First-principles data

Mo2TiSi3 (Amm2, orthorhombic) was studied in MS-PBEl, where its volume per atom equals 14 A^3/atom.
Rb3WO3F3 (R3, rhombohedral) (fixed K3WO3F3 cell) was studied in HSE06 hybrid DFT, where its calculated E_g (direct) equals 6.380 eV.
Within r2SCAN meta-GGA, SnHgS2 (P3m1) (+0.5% uniaxial strain along [11-20]) (remark: doubtful: it relaxed to a cell whose proportions differ from the given one's by over 8%) is found to have a volume per atom of 28 A^3/atom.
Within r2SCAN+D3(BJ), Hf2TiSe3S3 (P1, triclinic) is found to have a m_h* (harmonic average over directions) of 0.294 m_0, a frequency of the highest optical mode at Γ in the computed cell of 320.4 cm-1 and a mixing energy relative to Hf2TiSe6 and Hf2TiS6 in the R-3 structure of 1.312 meV/atom.
Within LC-ωPBE, InSe (Pnnm, orthorhombic) (fixed InS cell) is found to have a calculated E_g of 5.5 eV. Experimentally, unstrained InSe (R3m) has a band gap of 1.26 eV (300 K, Photoluminescence).
PtNiSi (P3m1, trigonal) was studied in r2SCAN meta-GGA, where its formation energy equals -0.5 eV atom⁻¹.
PtCuSb2 (P-3m1, trigonal) was studied in PET-OMAD-S (machine-learned potential), where its volume per atom equals 20 A^3/atom.
GaPbIO6 (P312, trigonal) ((0001) biaxial strain, ε = -0.5%) was studied in MACE-MPA-0 (machine-learned potential), where its strain energy equals 0.532 meV/atom and its average in-plane stress (tensile positive) equals -1.182 GPa.
Ti4Ru3Ag (Pmmm) was studied in r2SCAN meta-GGA, where its total EPC strength λ equals 0.386 and its electron mean free path λ (300 K) equals 6.458 nm.
GeSi6C (R3m, rhombohedral) (+2.4% strain along [1-100], no Poisson relaxation) was studied in DFT (PBEsol), where its average DOS within approximately ±0.2 eV of the Fermi level equals 0.054 states/eV per atom, its strain energy equals 5.462 meV/atom and its σ (uniaxial, tension positive) equals 3.990 GPa.
Within r2SCAN meta-GGA, V5RuSi2 (P-4m2, tetragonal) is found to have a 300 K lattice-scattering resistivity in the basal plane of 56.48 μΩ cm, a phonon resistivity ρ_ph parallel to c at room temperature of 40.76 μΩ cm, a total EPC strength λ of 0.416 and an electron mean free path λ (300 K) of 3.521 nm.
Within HSE06 hybrid DFT, Ta2W2Ti (C2/m, monoclinic) is found to have a calculated E_g of 0.0 eV.
LaAu3Cu2 (P6/mmm) was studied in HSE06 hybrid DFT, where its calculated E_g equals 0.0 eV.
BaAg2Br8 (I422, tetragonal) (+2% strain along [110], no Poisson relaxation) was studied in DFT (PBEsol), where its lowest q = 0 optical phonon frequency ν_opt (minus sign if imaginary) equals 34.15 cm-1.
Within r2SCAN+rVV10, ZrVSe2Te2 (P3m1, trigonal) is found to have a volume per atom of 26 A^3/atom.
InGa2BP4 (R3m, rhombohedral) was studied in DFT (PBEsol) (remark: doubtful: the gap is so narrow that the bands may be crossed or inverted), where its calculated E_g equals 0.1 eV.
Within r2SCAN meta-GGA, La3Se2SF3 (R32, rhombohedral) (fixed Y3Se2SF3 cell) is found to have a lowest q = 0 optical phonon frequency ν_opt (minus sign if imaginary) of 100.6 cm-1, an average high-frequency dielectric constant of 5.988 and a static refractive index n(0) averaged over directions of 2.447.
Within r2SCAN-L, Pt2Al3 (P-3m1, trigonal) is found to have a formation energy of -1.0 eV atom⁻¹. As measured, it has a formation enthalpy of -475 kJ/mol (quoted from the de Boer and Pretorius compilations).
Within r2SCAN+D3(BJ), AsP3O4F4 (P1, triclinic) is found to have a lowest q = 0 optical phonon frequency ν_opt (minus sign if imaginary) of 56.80 cm-1.
C2INO (P-1, triclinic) was studied in HSE06+D3, where its calculated E_g equals 3.5 eV.
RbNaAl2Si2 (P4mm, tetragonal) was studied in HSE06 hybrid DFT (remark: doubtful: it includes the strain energy of another functional's geometry), where its formation energy equals -0.1 eV atom⁻¹.
Within HSE12, Mn2Fe4Al3In3 (I4/mmm, tetragonal) (remark: doubtful: it relaxed to a cell whose proportions differ from the given one's by over 8%) is found to have a magnetization M of 1.7 μ_B/atom.
Within DD-r2SCANH, Rb2PdF6 (P-3m1, trigonal) (fixed K2PdF6 cell) is found to have a calculated E_g of 7.1 eV.
Within r2SCAN meta-GGA, La3CoSn (Pm-3m, cubic) is found to have a lattice constant a of 5.284 Å, a theoretical density of 6.691 g cm⁻³, a mean nearest-neighbour (NN) spacing of 2.861 Å, a minimum first-shell distance around La of 2.642 Å and a maximum first-shell bond length around lanthanum of 2.642 Å.
Within DFT (PBEsol), Nb2VB4 (Immm, orthorhombic) is found to have a Debye temperature derived from elastic moduli of 860.1 K.
AgAuO2 (Pmmm, orthorhombic) was studied in r2SCAN meta-GGA, where its theoretical density equals 9.233 g cm⁻³, its mean nearest-neighbour (NN) spacing equals 2.098 Å, its lattice constant a equals 3.058 Å, its cell parameter along the b axis equals 3.455 Å, its c-axis lattice parameter equals 5.734 Å and its average distance from the Au site to its 4 nearest neighbors equals 2.027 Å.
Within r2SCAN meta-GGA, Zn3S2Se (Imm2, orthorhombic) is found to have a formation energy of -0.9 eV atom⁻¹.
Ca2RhZn3 (R-3m) was studied in DFT (PBEsol), where its calculated E_g equals 0.0 eV.
HfNi4Cu (F-43m) was studied in HISS+SOC, where its average DOS within approximately ±0.2 eV of the Fermi level equals 0.363 states/eV per atom.
Within MACE-MPA-0 (machine-learned potential), K3Au2Br (P4/mmm, tetragonal) is found to have a formation energy of -0.8 eV atom⁻¹.
CoNiSn4 (R-3m) was studied in r2SCAN+rVV10, where its calculated E_g equals 0.0 eV.
Lu2Ti2O7 (C2/m, monoclinic) (ε_[001] = +1.5%, uniaxial) was studied in DFT (PBEsol) (remark: without LO-TO splitting), where its maximum zone-center phonon frequency (no LO-TO splitting) equals 836 cm-1.